CaLi in Pm-3m, cubic | DFT (PBEsol) | magnetization M 0.00 μB/atom
Cu2HoLiCl6 in Pmn21, orthorhombic | DFT (r2SCAN) | total (electronic + ionic) dielectric constant 6.2
NaTaB2O6 in R-3, rhombohedral, temperature: 300 | Boltzmann equation in r2SCAN | mean κ_lat at room temperature obtained by solving the phonon Boltzmann equation with r2SCAN force constants 6.41 W/mK
PtY2 in Pnma, orthorhombic | DFT (r2SCAN) | width of the photon-energy interval showing hyperbolic behaviour 0.00 eV | C* (CIE L*C*h) 13 | color coordinate L* 77 | CIE a* -2 | color coordinate b* 12 | lowest plasma energy ħω_p over all polarisations 1.81 eV
Ni2RbSe3 in R-3m, rhombohedral | DFT (r2SCAN) (remark: without LO-TO splitting) | highest phonon wavenumber at q = 0 (without LO–TO splitting) 293 1/cm
β-Zn2BaAs2 | DFT (r2SCAN) | computed band-gap energy 0.00 eV [measured: band gap = 0.23 eV (tetragonal ThCr2Si2-type (beta), ceramic, four-probe dc conductivity)]
SrZn2As2 in P-3m1 | r2SCAN+rVV10 | density ρ 5.54 g/cm3 | energy relative to competing phases -91 meV per atom | E_coh per atom 3.10 eV atom⁻¹
B2 MgY | DFT (r2SCAN) | Drude plasma frequency calculated with r2SCAN 4.18 eV | ρ(300 K) for 8 nm × 8 nm wire from r2SCAN 46.1 μΩ-cm | phonon contribution to the resistivity at 77 K (Ziman formula, r2SCAN meta-GGA) 5.27 μΩ-cm | phonon-limited (1/ρ)(dρ/dT) at room temperature from r2SCAN 0.358 % per K | Drude momentum relaxation time at room temperature calculated with r²SCAN 9.1 fs | r2SCAN electrical resistivity anisotropy ratio (max/min) 1
g-tricarbon tetranitride in P-6m2, hexagonal | r2SCAN+rVV10 | computed Kane parameter Ep for the transition across the lowest direct bandgap 0.02 eV
Ba3AsBr3 in P2/m, monoclinic | r2SCAN+rVV10 | energy relative to competing phases 38 meV per atom
In2Mg3K in P6/mmm, hexagonal | DFT (r2SCAN) | cell volume per atom 28.5 A^3/atom
PdCeGe in Pnma, orthorhombic | a learned potential, at 300 K with vibrations, on a structure that the potential relaxed and DFT didn't | MLIP atomic volume at room temperature with phonon contributions 20.82 A^3/atom